We ran PBE+D3(BJ) on ordered In0.5Ga0.5Sb in #156 and found that its bulk modulus B is 44 GPa.
When Ga4AlAsPSb3 in #1 is calculated with DFT-r2SCAN, the relative energy taking the P1 atomic ordering with 80% unlike-species pairs as zero is 3.595 meV/atom.
When SiC in P63/mmc (+2% uniaxial strain along [11-20], other dimensions held) is calculated with non-SCC DFTB (tight binding), the lowest Γ-point phonon frequency excluding acoustic modes (imaginary reported as negative) is 442.5 1/cm.
We ran DFT-HSE06 on Te2MoO9 in #164 and found that its computed lowest direct bandgap is 1.773 eV.
We ran SevenNet-0 (machine-learned potential) on monoclinic cesium bisulfate (uniaxial [100] strain of -1.6%) and found that its energy relative to the unstrained structure is 0.273 meV/atom and its uniaxial stress σ (positive in tension) is -0.329 GPa.
When Bi4SbO4Br in #12 is calculated with PBE+D3(BJ), the ΔHf is -0.82 eV atom⁻¹.
When zirconium dioxide in #68 (cell parameters taken from TiO2) is calculated with DFT-PBEsol, the static dielectric constant is 30.3. Measurements on unstrained ZrO2 (phase not stated) find a static permittivity of 25.
When Mg2PBr in #187 (under +4.5% shear between [1-100] and [11-20]) is calculated with DFT-PBEsol, the computed band gap Eg is 0.73 eV.
We ran DFT-PBEsol on EuSrTi2O6 in I-42m (+1% biaxial strain in the (100) plane) and found that its unit cell dimension c is 7.920 Å, its density is 6.059 g cm⁻³, its mean nearest-neighbour distance is 2.080 Å, its minimum first-shell coordination distance d_min of Eu is 2.518 Å, its maximum first-shell bond length around europium is 3.029 Å and its lattice strain perpendicular to the (100) planes is -0.735 %.
When MoSeTe in #6 is calculated with rev-vdW-DF2, the computed band gap Eg is 0.63 eV.
When ScTaBi2Cl2 in #10 is calculated with PBE+D3(BJ), the ΔHf is -0.61 eV atom⁻¹.
We ran DFT-PBE on Pd2GeBi in Cm (at 5 GPa) and found that its computed band gap Eg is 0.00 eV.
We ran DFT-PBE on Sb2GaP3 in P-6m2 and found that its DOS within ~0.2 eV of EF is 0.371 states/eV per atom.
When Y2NiAlO6 in #148 (under biaxial strain of +1% in the (0001) plane) is calculated with DFT-PBEsol, the V/N is 10.3 Å^3/atom.
When Zr3Co8Al in #160 is calculated with DFT-PBE (remark: doubtful), the net magnetic moment μ is 0.43 μ_B/atom.
When B4 zinc oxide (uniaxial [1-100] strain of -1.6%) is calculated with r2SCAN+D3(BJ)-ATM (remark: without LO-TO splitting), the highest Γ-point phonon frequency is 555 1/cm. Experimentally, unstrained ZnO (P63mc) has a highest zone-centre phonon of 551.7 cm⁻¹ (single crystal, 10 K, inelastic neutron scattering).